In the lab, Cu3AsS4 (Pmn21) shows a volume of 18.37 Å³/atom (diffraction). Calculations on Cu3AsS4 (space group I-42m, #121) with HSE06+D3 yield a volume of 17.6 Å³/atom. With DFT (r2SCAN), we obtain for BeGeSi29N40 (space group P1) a shear modulus of 133 GPa and a modulus of elasticity of 339 GPa. With DFT (r2SCAN), we obtain for Ir3B (space group P63/mmc, #194) a largest site-resolved magnetic moment of 0.29 μ_B, a spontaneous magnetization of 0.00 T, a magnitude of the spin polarization at the Fermi level of 0.00 % and an energetic preference for ferromagnetism over the lowest-lying alternative ordering of -7 meV per magnetic atom. With r2SCAN+rVV10, we obtain for SrCa2F6 (space group P-6, #174) a ΔE_f of -4.25 eV per atom. With r2SCAN, without spin-orbit coupling, over all directions, we obtain for NdAlO3 (space group R-3c) an electron band mass of 0.87 mₑ. Calculations on La3N4H3 (space group R3m) with DFT (r2SCAN) yield a bulk modulus K of 93 GPa. With DFT (r2SCAN), we obtain for Fe2NiPt2Al (space group P2/m, #10) a bulk modulus K of 198 GPa. With r2SCAN+rVV10, we obtain for PbTiSnO6 (space group P42nm, #102) a bulk modulus K of 199 GPa.